Computed values

Within r2SCAN, A15 V3Sn (Pm-3n) is found to have a frequency of the lowest Γ-point optical mode (negative values denote imaginary frequencies) of 93.85 1/cm. wurtzite gallium(III) nitride (-1% [0001] uniaxial strain) was studied in PBE, where its energy relative to the unstrained structure equals 1.397 meV per atom and its applied uniaxial stress (σ > 0 for tension) equals -3.160 GPa. 3C-gallium(III) phosphide was studied in PBEsol (remark: without LO-TO splitting), where its highest optical phonon frequency at Γ equals 355 1/cm. Experimentally, GaP (F-43m) has a highest zone-centre phonon of 366 cm⁻¹ (300 K, infrared reflectivity). antiperovskite Ca3NSb (+3.6% [001] uniaxial strain) was studied in PBE+D3, where its mean atomic volume equals 23.0 Å³ per atom. As measured, unstrained Ca3NSb (Pm-3m) has a volume of 22.87 Å³/atom (diffraction). calcite CaCO3 (R-3c) was studied in r2SCAN, where its mean atomic volume equals 12.3 Å³ per atom. In the lab, it shows a volume of 12.25 Å³/atom (297 K, diffraction). Within r2SCAN, Ti3 W1 (P4/mmm, No. 123) is found to have a (ρλ)_ab of 4.763 10⁻¹⁶ Ω m² and a ρλ figure of merit for c-axis transport of 10.76 10⁻¹⁶ Ω m². sodium yttrium sulfide (NaYS2) (R-3m, No. 166) (at 1 gigapascals) was studied in PET-OMAD-S (machine-learned potential) (remark: without LO-TO splitting), where its highest optical phonon frequency at Γ equals 289 1/cm. Measurements on NaYS2 (R-3m) at ambient pressure find a highest zone-centre phonon of 279 cm⁻¹ (powder, Raman). Within PBE0@PBE, C1 N1 Na1 O1 (R3m, No. 160) (biaxially strained by -1.5% in the (0001) plane) is found to have a computed smallest direct gap of 6.916 eV. Li3Sb (Fm-3m) (+1.8% shear strain between [001] and [110]) was studied in GLLB-SC, where its directional harmonic mean hole mass ⟨1/m_h*⟩⁻¹ equals 0.314 m₀. Within PBE+D3(BJ), Al1 Ga1 O3 (R3m, No. 160) (biaxially strained by +1% in the (0001) plane) is found to have an effective mass of electrons of 0.29 m₀. Within r2SCAN, Mo1 Ta1 W2 (P4/mmm, No. 123) is found to have an elastic tensor component C33 of 483.9 GPa, an elastic tensor component C44 of 110.1 GPa, a Drude ħω_p (rms average over x, y and z) of 6.802 eV, an ω_p (basal plane) of 6.745 eV, an intraband plasma frequency ω_p (E ∥ c) of 6.915 eV and a directionally averaged resistivity–mean free path product of 10.53 10⁻¹⁶ Ω m². Within PET-OMat-S (machine-learned potential), Ag2 Ir1 Pt1 (P4/mmm, No. 123) is found to have a mean atomic volume of 16.3 Å³ per atom. Within PET-OMAD-S (machine-learned potential), potassium lanthanum sulfide (KLaS2) (R-3m, No. 166) (biaxially strained by +3% in the (0001) plane) (remark: without LO-TO splitting) is found to have a highest optical phonon frequency at Γ of 208 1/cm. Within r2SCAN, AlB2-type scandium diboride is found to have a density of states N(E) averaged over approximately E_F ± 0.2 eV of 0.281 states/eV per atom, an average Fermi velocity of 6.307 10⁵ m/s, a Drude ħω_p (rms average over x, y and z) of 5.569 eV, an ω_p (basal plane) of 5.698 eV, an intraband plasma frequency ω_p (E ∥ c) of 5.303 eV and a directionally averaged resistivity–mean free path product of 10.63 10⁻¹⁶ Ω m². Within PBEsol, T2-MgAl2C2 (P-3m1, No. 164) (+2% [11-20] uniaxial strain) is found to have a polycrystalline longitudinal elastic wave velocity v_l of 9.299 km s⁻¹, a shear sound speed (polycrystalline) of 5.595 km s⁻¹ and a Debye temperature from elastic wave velocities of 816.1 K. Mg1 O2 Zn1 (P-4m2, No. 115) (biaxially strained by +1.6% in the (100) plane) was studied in PBE, where its effective mass of electrons equals 0.26 m₀.